DFT results

TaW4Mo (space group Pm) was studied in GGA-PBEsol (remark: doubtful: it relaxed to a cell whose proportions differ from the given one's by over 8%), where its atomic volume equals 15.9 Å^3/atom. Measurements on unstrained BN (hexagonal, P63/mmc) find a band gap of 6.4 eV (approximate). h-boron nitride (+3% [11-20]/[1-100] shear strain) was studied in HISS, where its computed bandgap energy equals 6.11 eV. Within r²SCAN, MgPt2In intermetallic (space group #139) ((001) in-plane biaxial strain of -3%) is found to have a length of lattice vector a of 4.057 angstrom, a cell parameter along the c axis of 7.765 angstrom, a crystallographic density Dx of 13.75 g/cm^3, a nearest-neighbor distance averaged over all atoms of 2.808 angstrom, a shortest Mg–neighbor distance in the first coordination shell of 2.808 angstrom and a maximum distance from Mg to its first-shell neighbors of 2.869 angstrom. As measured, Ti2Pd (I4/mmm) has a volume of 16.00 Å³/atom (diffraction). C11b Ti2Pd was studied in r²SCAN+SOC, where its atomic volume equals 15.9 Å^3/atom. Within MACE-MPA-0 (machine-learned potential), Ag5In intermetallic (space group #189) is found to have a compression modulus of 70 GPa. Within r²SCAN, La6Cu3Ni (space group Amm2) (+0.5% uniaxial strain along [010]) is found to have an atomic volume of 26.8 Å^3/atom. Within MACE-MPA-0 (machine-learned potential), Zr3VCo2 intermetallic (space group #42) is found to have a Debye temperature derived from elastic moduli of 247.6 K. Within GAM, PbCd4Te2Se3 (space group Cm) is found to have a hole effective mass (harmonic mean over directions) of 2.111 mₑ. Within r²SCAN, Ge1 N2 O1 Si1 (space group #8) ((001) in-plane biaxial strain of +1%) is found to have a maximum distance from N to its first-shell neighbors of 1.845 angstrom and a strain perpendicular to the (001) plane of -0.616 %. Within r²SCAN, Sc3ZrCu2 intermetallic (space group #123) ((001) in-plane biaxial strain of +1.2%) (remark: without LO-TO splitting) is found to have an ω_max(Γ) of 221 cm⁻¹. Within HISS, fluorite-type AuIn2 (-1.6% uniaxial strain parallel to [111]) is found to have an electronic DOS in a window of about ±0.2 eV centered on the Fermi energy of 0.284 states/eV per atom, an average Fermi velocity of 14.21 10⁵ m/s, an elastic strain energy of 2.354 meV/atom and a uniaxial tensile stress (negative in compression) of -1.857 GPa. Within HISS, SrMgCu2 intermetallic (space group #166) is found to have an atomic volume of 23.9 Å^3/atom.